Simulation summary

crystal, symmetry, lab value, functional, volume [Å³/atom]
monoclinic AuAgCuIn₃, "C2/m, No. 12", -, MACE-MPA-0 (machine-learned potential), 20.6
orthorhombic LaScAs₂Te₂, "Pmn2₁, No. 31", -, r²SCAN, 25.7
monoclinic ordered Sr₀.₇₅Ca₀.₂₅ZnO₂, "Pm, No. 6", -, rigid-ion Morse (force field), 13.5
tetragonal TiAu₈, "I4/mmm, No. 139", -, GGA-PBEsol, 16.8
monoclinic Ti₈CoIr₇Rh₈, "P2, No. 3", -, GGA-PBEsol, 14.0
orthorhombic ordered Ge₀.₅Sn₀.₂₅Si₀.₂₅O₂, "Imm2, No. 44", -, MACE-MPA-0 (machine-learned potential), 10.0
trigonal PtCuAl₃, "P3m1, No. 156", -, r²SCAN, 15.4
monoclinic TlCuBiCl₆, "C2, No. 5", -, r²SCAN, 30.6
monoclinic SnPtS₂Se₂, "C2/m, No. 12", -, rev-vdW-DF2, 22.0
TlCrO2Cl2, Pmm2, -, r2SCAN+rVV10, 18.1
rhombohedral Ru₅Ni, "R32, No. 155", -, PET-OMat-S (machine-learned potential), 13.3
orthorhombic AgGaS₂ (silver gallium sulfide), "Pmn2₁, No. 31", AgGaS2 (I-42d): volume 21.15 Å³/atom (diffraction), GGA-PBEsol, 21.5